Calculated properties

B2 C2 Ti2 V1 in #160 | DFT (PBEsol) | ρ 5.12 g/cm3 | DOS(EF) 0.43 per eV per atom
H7 Ir1 Mg2 in #225 | r2SCAN meta-GGA | calculated band gap Eg 2.55 eV
WS2:Nb ([Nb] = 10^20.27 cm⁻³, growth temperature 900 °C, anion share 0.8) | VASP (PBEsol) | decimal logarithm of the hole number density per cubic centimetre 20.27 | dopant supersaturation -0.350 eV
Bi2 Ca4 Te1 in #9 | r2SCAN+rVV10 | volume per atom 31.1 Å³ per atom
Al2 B2 Hg1 O7 in #155 | r2SCAN+rVV10 | volume per atom 13.0 Å³ per atom
HfO2: polar orthorhombic HfO2 with 2 Si added, and 2 Hf and 1 O removed, in charge state +2, structure 928e16 | Our DFT code (PBEsol) | E_rel (start = 0) 0.06 eV
BiSCl in P-3m1 | r2SCAN meta-GGA | electronic dielectric permittivity εel (r2SCAN meta-GGA) 6.49
LiPaN2 in Fm-3m, (311) surface | r2SCAN+rVV10 | ionization potential 2.77 eV
O-bridged Si dimer terminated by Cl (left) and OH (right) at a strain of −1% | r2SCAN ΔSCF with a full core hole | shift of the oxygen 1s core level -0.67 eV | Si 2p core-level shift of the left atom 1.76 eV
Be2 Ca1 O8 P2 in #14 | PBEsol ΔSCF, scaled to measurement | energy of the first 4f→5d absorption band of Ce³⁺ 3.93 eV | Ce³⁺ 5d–4f emission energy 3.76 eV
VP in Fm-3m, (210) surface | r2SCAN+rVV10 (remark: perhaps lowered by a distortion) | γ_surf 1.17 J/m^2
L12 Ni3Si | DFT (PBE) | ρ 7.87 g/cm3 | E_hull (compound itself excluded from the hull) -20 meV/atom | cohesive energy per atom 5.16 eV/atom | DOS(EF) 0.51 per eV per atom; vs lab value: density 7.87 g/cm³